First-principles data

With r²SCAN+rVV10, we obtain for rhombohedral Sn2Sb (tin antimonide) (R-3m, No. 166) a magnetic moment of 0.0 μB per atom. Calculations on tetragonal MnTlAs (manganese thallium arsenide) (P4/nmm, No. 129) with r²SCAN yield a volume of 25 Å³ per atom. Calculations on rhombohedral FeAl intermetallic (R-3m, No. 166) with the learned potential PET-OMATPES, at its own relaxed structure and not DFT's yield a volume in a learned potential, at its own relaxed structure of 12.59 Å³ per atom, a formation energy in a learned potential, at its own relaxed structures of -0.195 eV per atom and an energy above rivals in a learned potential, at its own relaxed structures of 51 meV per atom. Measurements on FeAl (Pm-3m) find a volume of 12.32 Å³/atom (diffraction). Measurements on FeAl (Pm-3m) find a formation enthalpy of -50 kJ/mol (thermochemical measurement). With r²SCAN+rVV10, we obtain for orthorhombic ordered RhAs0.8P0.2 (Pnma, No. 62) a density of 9.28 g/cm³, an energy above competing phases of 83 meV/atom, a cohesive energy of 5.05 eV/atom and a states at Fermi level of 0.38 per eV per atom. Calculations on monoclinic Bi2Ge2S5 (Pc, No. 7) with r²SCAN+rVV10 yield a volume of 24 Å³ per atom. With r²SCAN, we obtain for monoclinic FeCo8Ir3B4 (iron cobalt iridium boride) (Pm, No. 6) a largest atomic moment of 2.92 μB, a magnetisation of 1.14 T, a size of the spin polarisation at Fermi level of 48 % and a lead of parallel spins over the best other order of 26 meV per magnetic atom. Calculations on tetragonal ZnNi2O4 (zinc nickel oxide) (I41/amd, No. 141) (u: 13.0, double counting: following, bands: pbesol, kelvin: 600) with PBEsol+DMFT at 600 K with U = 13 eV yield a magnetic ions' share of the states at the poorer edge of the gap by DMFT, taken as 0 if there is no gap or a wide band sets it of 0.00 %. Calculations on trigonal Ni12Al11Si (nickel aluminum silicide) (P-3m1, No. 164) with r²SCAN yield a shear modulus of 86 GPa and a Young's modulus of 223 GPa. With r²SCAN+rVV10, we obtain for CrRuTe3 (P2/c) a density of 7.77 g/cm³, an energy above competing phases of 142 meV/atom, a cohesive energy of 3.87 eV/atom and a states at Fermi level of 0.19 per eV per atom. With r²SCAN, we obtain for tetragonal Zr2SiN4 (P-4m2, No. 115) a magnetic moment of 0.0 μB per atom. Calculations on orthorhombic Be2SiON2 (Cmc21, No. 36) with a learned potential, harmonic, on a structure that the potential relaxed and DFT didn't yield a lowest optical phonon at Γ (negative if imaginary) by a learned potential of 258 cm⁻¹, a highest phonon at Γ without the LO shift by a learned potential of 1012 cm⁻¹, a lowest phonon among the waves that double the cell (negative if imaginary) by a learned potential of 135 cm⁻¹, a most imaginary phonon (negative, or 0 if there is none) by a learned potential of 0 cm⁻¹, a top of the phonon spectrum by a learned potential of 1185 cm⁻¹ and a mean phonon frequency by a learned potential of 633 cm⁻¹. Calculations on a (010)-oriented surface of orthorhombic LiBO2 (Pna21, No. 33) with r²SCAN yield a surface energy of 0.8 J/m². With PBEsol+DMFT at 600 K with a fixed double counting, paramagnetic, we obtain for LiFe3PdAl5 (R3m) (double counting: fixed, kelvin: 600) a paramagnet's gap by DMFT of 0.0 eV, a mass enhancement by DMFT of 1.76, an electronic heat capacity coefficient γ by DMFT, per formula unit of 45.4 mJ/(mol K²), a paramagnet's largest lasting local moment along one axis by DMFT of 0.79 μB and a largest instantaneous local moment along one axis by DMFT of 1.82 μB. Calculations on hexagonal Zn2FeScO5 (zinc iron scandium oxide) (P63/mmc, No. 194) with r²SCAN+U yield a formation energy of -2.3 eV per atom. Calculations on the (102) surface of WNiBe (Pnma) (no spin) with r²SCAN yield a work function of 4.8 eV. With r²SCAN, we obtain for tetragonal Ir2CoAl intermetallic (P4/mmm, No. 123) a largest atomic moment of 2.30 μB, a magnetisation of 0.67 T, a size of the spin polarisation at Fermi level of 51 % and a lead of parallel spins over the best other order of 87 meV per magnetic atom. With r²SCAN, we obtain for cubic AlTiGeF9 (F23, No. 196) a density of 2.80 g/cm³ and a cohesive energy of 4.97 eV/atom. With HSE06, we obtain for NaAgFe2S4 (P21) a theoretical least direct gap of 2.23 eV. Calculations on orthorhombic MnPdGe2 (manganese palladium germanide) (Cmc21, No. 36) with r²SCAN yield a formation energy of -0.3 eV per atom. With r²SCAN+rVV10, we obtain for rhombohedral VSe (vanadium selenide) (R-3m, No. 166) a density of 5.80 g/cm³, an energy above competing phases of 119 meV/atom and a cohesive energy of 4.76 eV/atom. With r²SCAN+rVV10, we obtain for monoclinic MgGaAt5 (C2/m, No. 12) a theoretical least direct gap of 1.45 eV. Calculations on cubic ordered Sn0.125Ge0.875 (P-43m, No. 215) with r²SCAN yield a bulk modulus of 65 GPa. Calculations on the (10-10) surface of Ru3Rh (P63/mmc) with r²SCAN yield a surface energy of 2.8 J/m². Calculations on C3HBN (P-3m1) with r²SCAN+rVV10 yield a shear modulus of 102 GPa and a Young's modulus of 245 GPa. Calculations on orthorhombic Ru2Pd3Sb5 (ruthenium palladium antimonide) (Pnma, No. 62) (compare: mixture) with BEEF-vdW against the same mixture relaxed again yield an energy in BEEF-vdW above the mixture of its competing phases of 17 meV per atom. With r²SCAN, we obtain for a (11-26)-oriented surface of rhombohedral CuNiO3 (copper nickel oxide) (R-3, No. 148) a surface energy of 1.4 J/m². With HSE06, we obtain for orthorhombic Mn2Si3O8 (P2221, No. 17) a theoretical least direct gap of 2.64 eV. Calculations on monoclinic MgVO2 (magnesium vanadium oxide) (C2/m, No. 12) with r²SCAN+U yield a largest atomic moment of 2.15 μB, a magnetisation of 0.00 T and a lead of parallel spins over the best other order of -387 meV per magnetic atom. With r²SCAN, we obtain for triclinic InRhVO6 (indium rhodium vanadium oxide) (P-1, No. 2) a volume of 11 Å³ per atom. Calculations on V2O5 (Cmm2) (element: Li) with r²SCAN yield a mean binding energy of Li in the voids of 3.23 eV, a mean voltage on filling with Li of 3.23 V, a swelling on filling with Li of 13.2 %, a Li atoms taken up per formula unit of 1 and an energy above rivals once filled with Li of 57 meV per atom. Calculations on orthorhombic ordered Hf0.5Zr0.5O2 (Cmmm, No. 65) with HSE06 yield a magnetic moment of 0.0 μB per atom. With r²SCAN, we obtain for Ba2Sm2MnFe3O11 (P1) a formation energy of -2.6 eV per atom.